{"compound": "wurtzite GaN", "system": "uniaxially strained by +2.4% along [11-20]", "expt.": "unstrained GaN (wurtzite, P63mc): band gap = 3.4 eV (at Γ)", "method": "GW (G₀W₀@PBEsol)", "remark": "doubtful: the result may have an error that comes from the set-up or the analysis", "calculated electronic band gap [eV]": 2.91}
{"compound": "RbZn4P3", "space_group": "R-3m, rhombohedral", "method": "HSE06", "calculated electronic band gap [eV]": 1.05}
{"compound": "W3MoS4O4", "space_group": "Pm, monoclinic", "system": "uniaxial ε_[100] = -3%, ε_⊥ = 0", "method": "HSE06+D3(BJ)", "calculated electronic band gap [eV]": 1.56}
{"compound": "Pb2MgSnS4", "space_group": "Pmm2, orthorhombic", "method": "SCAN+rVV10", "calculated electronic band gap [eV]": 0.00}
{"compound": "Ga2TeSe", "space_group": "R3m", "system": "+1.5% biaxial strain in the (0001) plane", "expt.": "GaTe0.5Se0.5 (alloy, monoclinic, C2/m): band gap = 1.8 eV (nanostructure, photoluminescence)", "method": "rev-vdW-DF2", "calculated electronic band gap [eV]": 0.22}
{"compound": "Sr2Cu3Ge", "space_group": "R-3m, rhombohedral", "method": "r²SCAN", "calculated electronic band gap [eV]": 0.00}
{"compound": "CaSc2Ni3", "space_group": "P4/mmm, tetragonal", "method": "HSE06", "calculated electronic band gap [eV]": 0.00}
{"compound": "double perovskite Ca2LaTaO6", "method": "DD-PBE0+SOC", "calculated electronic band gap [eV]": 6.13}
{"compound": "Cs2SrZnBr6", "space_group": "Fm-3m, cubic", "method": "HSE06", "calculated electronic band gap [eV]": 4.13}
{"compound": "Sr3SSe2", "space_group": "P-3m1, trigonal", "system": "P = 2 GPa", "method": "M05", "calculated electronic band gap [eV]": 4.24}
{"compound": "Cd4PbS5", "space_group": "R3m", "method": "revM06", "calculated electronic band gap [eV]": 3.45}
{"compound": "Rb3NaAuICl2", "space_group": "Pm, monoclinic", "method": "DSH+SOC", "calculated electronic band gap [eV]": 4.59}
{"compound": "NbOsP", "space_group": "F-43m, cubic", "method": "HSE12", "calculated electronic band gap [eV]": 1.14}
{"compound": "orthorhombic BeSiN2", "space_group": "Pna21, orthorhombic", "system": "P = 2.5 GPa", "method": "DD-PBE0", "calculated electronic band gap [eV]": 7.11}
{"compound": "Al5P4Sb", "space_group": "I-4, tetragonal", "system": "-4.5% isotropic strain within the (001) plane", "method": "r²SCAN", "calculated electronic band gap [eV]": 1.29}
{"compound": "LaRh2In2B", "space_group": "P4/mmm, tetragonal", "system": "cell parameters taken from LaCo2In2B", "method": "r²SCAN", "calculated electronic band gap [eV]": 0.00}
{"compound": "BaAgSn3", "space_group": "I4mm, tetragonal", "method": "WC", "calculated electronic band gap [eV]": 0.00}
{"compound": "TiNbAlC", "space_group": "P63mc, hexagonal", "method": "PBEsol+SOC", "calculated electronic band gap [eV]": 0.00}
{"compound": "Hf2AlC MAX phase", "method": "TM", "calculated electronic band gap [eV]": 0.00}
{"compound": "SnGe9", "space_group": "Imm2, orthorhombic", "expt.": "Ge0.9Sn0.1 (alloy, Fd-3m): smallest direct gap = 0.53 eV (film, 59 nm, 82 K, photovoltage spectroscopy)", "method": "HSE12", "remark": "doubtful", "calculated electronic band gap [eV]": 0.61}
{"compound": "Li2SnI6", "space_group": "R-3, rhombohedral", "method": "HSE06+D3", "calculated electronic band gap [eV]": 1.94}
{"compound": "HfMoS4", "space_group": "R3m, rhombohedral", "method": "HSE06+D3(BJ)", "calculated electronic band gap [eV]": 0.00}
{"compound": "Pb2ZnS3", "space_group": "C2/m, monoclinic", "method": "HSE06", "calculated electronic band gap [eV]": 1.17}
{"compound": "Mg3BN3", "space_group": "P4/mmm, tetragonal", "method": "LDA", "calculated electronic band gap [eV]": 0.28}